crystal & space group & case & functional & volume [Å^3/atom] & observed \\
\hline
Ge4Se3S & P-1 & - & r2SCAN+D4 & 23.3 & - \\
beta-O$_{5}$V$_{2}$ & - & - & HSE06+D3 & 11.1 & O5V2 (Pmmn): volume = 12.80 Å³/atom (292 K, diffraction) \\
AlAu & P2$_{1}$/m & - & DFT (PBEsol) & 16.9 & - \\
rock-salt PbSe & - & no spin & rev-vdW-DF2 & 29.4 & PbSe (Fm-3m): volume = 28.71 Å³/atom (diffraction) \\
LaB6 & Pm-3m & - & r2SCAN meta-GGA & 10.2 & volume = 10.26 Å³/atom (diffraction) \\
Ca$_{2}$N$_{8}$Si$_{5}$ & Cc & - & r2SCAN+rVV10 & 11.9 & - \\
GeSiTi & Cmcm & - & r2SCAN meta-GGA & 15.1 & - \\
NSi$_{3}$V$_{5}$ & P6$_{3}$/mcm & - & r2SCAN meta-GGA & 11.8 & - \\
Cd$_{2}$HgO$_{3}$ & R$\bar{3}$m & - & HSE06 hybrid DFT & 15.2 & - \\
Ag$_{3}$AsS$_{4}$ & Pmn2$_{1}$ & - & HSE06 hybrid DFT & 23.1 & volume = 22.33 Å³/atom (diffraction) \\
GeMnTc$_{2}$ & Fm$\bar{3}$m & - & r2SCAN meta-GGA & 13.5 & - \\
MgZnS2 & P-4m2 & - & r2SCAN+rVV10 & 20.9 & - \\
SrCaMgAs2 & Cmc21 & - & r2SCAN+rVV10 & 26.2 & - \\
Ba$_{2}$CuGeSi$_{2}$ & Imm2 & - & r2SCAN+rVV10 & 25.3 & - \\
ordered CdTe$_{0.8}$S$_{0.2}$ & R3m & - & r2SCAN+rVV10 & 32.6 & - \\
RhGeTe & Pbca & - & r2SCAN+rVV10 & 19.6 & - \\